Simulation summary

When TlI-type silver(I) chloride (space group Cmcm) is calculated with HSE06@PBE, the calculated smallest direct gap is 3.443 eV. As measured, AgCl (Fm-3m) has a smallest direct gap of 5.1 eV (roughly, at an unstated temperature, from the absorption edge).
When Li₂TaNbO₆ (space group R3̄) (-3.6% axial strain along [0001] at fixed cross-section) is calculated with LDA, the hole effective mass (harmonic mean over directions) is 0.773 m₀.
When Ge₃HfSn₂O₉ (space group P4mm) is calculated with PBE, the conduction-band effective mass is 0.51 m₀.
When InB2N3 (space group Cmc21) is calculated with SevenNet-l3i5 (machine-learned potential), the Hill-averaged shear modulus G_H is 77.95 GPa, the VRH Young's modulus is 210.5 GPa, the Poisson's ratio (Hill) is 0.350, the polycrystalline P-wave velocity is 7.597 km s⁻¹, the aggregate shear-wave velocity V_S is 3.647 km s⁻¹ and the elastic Debye temperature θ_D is 599.9 K.